Calculated properties

At the PBE+D3(BJ) level, rhombohedral gallium monosulfide in R-3m shows a unit cell dimension a of 3.616 angstrom, a c of 23.08 angstrom, a density of 3.880 g/cm³, a mean nearest-neighbor separation of 2.358 angstrom, a shortest Ga–X distance (X in the first shell) of 2.358 angstrom and a maximum distance from Ga to its first-shell neighbors of 2.450 angstrom. As measured, it has a = 3.605, c = 23.45 Å (3-layer polytype, powder X-ray diffraction). As measured, GaS (P63/mmc) has a density of 3.86 g/cm³ (298 K). According to r2SCAN+D3(BJ), trigonal Bi5 Sb1 Se4 Te5 in P3m1 has a unit cell dimension a of 4.266 angstrom, a c of 30.27 angstrom, a density of 7.383 g/cm³ and a mean nearest-neighbor separation of 2.991 angstrom. At the PBE+U level, MnTaF6 in P42/mcm shows a unit cell dimension a of 4.966 angstrom and a c of 8.492 angstrom. At the PBEsol level, Sr2HfSnO6 in I4/m (-1.5% biaxial strain in the (001) plane) shows a unit cell dimension a of 5.613 angstrom, a c of 8.299 angstrom, a density of 7.221 g/cm³, a mean nearest-neighbor separation of 2.150 angstrom, a shortest O–X distance (X in the first shell) of 2.035 angstrom and a maximum distance from O to its first-shell neighbors of 2.082 angstrom.